At the OFR2 level, the Ti-Ru-Au-Sn compound TiRuAuSn (space group I-4m2) shows a ΔHf of -0.26 eV per atom.
At the HSE06 level, NaLiCoSnO4 (space group P2/m) (remark: doubtful: the cell and its end members may not have kept one structure) shows an enthalpy of mixing ΔH_mix from the P2/m end members Na2CoSnO4 and Li2CoSnO4 of 35.16 meV atom⁻¹.
According to r2SCAN, the beryllium mercury magnesium telluride BeHg2MgTe4 (space group I-4) (remark: without LO-TO splitting) has a highest phonon wavenumber at q = 0 (without LO–TO splitting) of 418 1/cm.
At the HSE06 level, the titanium molybdenum tantalum silicide TiMo2TaSi4 (space group Pmm2) (uniaxially strained by +3% along [010]) shows a density of electronic states g(E) within roughly 0.2 eV on either side of the Fermi level of 0.310 states/eV per atom, a total energy per atom referenced to zero strain of 11.21 meV atom⁻¹ and a uniaxial stress (tension positive) of 8.479 GPa.
At the LDA level, Ga3AlP3As (space group Pmm2) shows a calculated lowest direct bandgap of 1.419 eV.
According to MACE-MPA-0+D3(BJ) (machine-learned potential), In3GaAlAs2Sb3 (space group Cm) has an average volume per atom of 29.6 A^3/atom.
According to r2SCAN, the tantalum copper germanide TaCuGe2 (space group P4/mmm) has an average volume per atom of 15.2 A^3/atom.
According to PET-OMat-S (machine-learned potential), SSe2 (space group P41212) has an average volume per atom of 28.3 A^3/atom.
At the PBEsol level, CoMn3Ni4 (space group P4/mmm) (remark: not the ground state) shows a magnetic moment of 0.96 Bohr magnetons per atom.
At the OFR2 level, VMoSiGe (space group Pmm2) shows a density of electronic states g(E) within roughly 0.2 eV on either side of the Fermi level of 0.663 states/eV per atom.
At the AM05 level, the Cr-Al compound CrAl (space group Pm-3m) (remark: not the ground state; without LO-TO splitting) shows a highest phonon wavenumber at q = 0 (without LO–TO splitting) of 338 1/cm.
At the BEEF-vdW level, the Mg-Ta-Ni compound MgTaNi2 (space group Fm-3m) shows a ΔHf of -0.16 eV per atom.
At the HSE06 level, ZnAl4As4Se (space group R3m) shows a calculated VBM–CBM gap of 2.14 eV.
At the PBEsol level, Cu2HgSiS2Se2 (space group Fmm2) shows an average electron effective mass of 0.10 m_0.
According to r2SCAN, the manganese cadmium zinc oxide Mn2CdZnO4 (space group I-42m) (remark: not the ground state; without LO-TO splitting) has a highest phonon wavenumber at q = 0 (without LO–TO splitting) of 510 1/cm.
At the HSEsol level, the gold aluminum gallium selenide Au3Al2GaSe6 (space group C2/m) shows a calculated VBM–CBM gap of 1.37 eV.
According to r2SCAN-L, half-Heusler MgPtSb (space group F-43m) (-1% biaxial strain in the (110) plane) has a calculated VBM–CBM gap of 0.00 eV.
According to HSE06, Sn4PbSeTe4 (space group Cm) has a calculated VBM–CBM gap of 0.42 eV.
According to r2SCAN, Mg3HgZn2S2Se4 (space group P1) (remark: doubtful) has a directional harmonic mean hole mass ⟨1/mh*⟩⁻¹ of 0.446 m_0.
At the rVV10 level, the tungsten molybdenum selenide WMoSe4 (space group R3m) shows a ΔHf of -0.53 eV per atom.
When Mn2Ga2S5 (P-3m1) is measured, the band gap is 1.58 eV (powder, diffuse reflectance). According to optB88-vdW, the manganese gallium sulfide Mn2Ga2S5 (space group P-3m1) (remark: not the ground state) has a calculated VBM–CBM gap of 0.00 eV.
According to LDA, BaZrN2 (space group P4/nmm) has a ΔHf of -1.61 eV per atom.
According to PBEsol, the calcium tantalum oxide CaTa2O6 (space group C2/m) has a ΔHf of -3.04 eV per atom.
At the PBEsol level, Ca3S2BrCl (space group Cm) shows an average electron effective mass of 0.60 m_0.